DFT results

chalcopyrite CuInTe<sub>2</sub> by AM05 → longitudinal sound speed c<sub>l</sub> 3.56 km s⁻¹, transverse speed of sound 1.88 km s⁻¹, characteristic Debye temperature Θ 200 K [experiment: longitudinal speed of sound = 3.516 km/s (polycrystal, 295 K, ultrasonic pulse-echo), transverse speed of sound = 1.85 km/s (at room temperature, by ultrasonic pulse-echo, on a polycrystal), Debye temperature = 195 K (calorimetric, specific heat)]
C15 ZrV<sub>2</sub> by revPBE+D3 → longitudinal sound speed c<sub>l</sub> 5.14 km s⁻¹, transverse speed of sound 1.68 km s⁻¹, characteristic Debye temperature Θ 227 K [experiment: Debye temperature = 219 K (Laves phase, calorimetric)]
full-Heusler Ni<sub>2</sub>HfSn by vdW-DF-cx → longitudinal sound speed c<sub>l</sub> 4.57 km s⁻¹, transverse speed of sound 2.15 km s⁻¹, characteristic Debye temperature Θ 287 K [experiment: Debye temperature = 280 K (calorimetric, low-temperature specific heat)]
half-Heusler TiCoSb by RPBE → longitudinal sound speed c<sub>l</sub> 5.62 km s⁻¹, transverse speed of sound 3.17 km s⁻¹, characteristic Debye temperature Θ 404 K [experiment: longitudinal speed of sound = 5.691 km/s (half-Heusler, ceramic), transverse speed of sound = 3.237 km/s, Debye temperature = 417 K (half-Heusler, from elastic constants, sound velocity measurement)]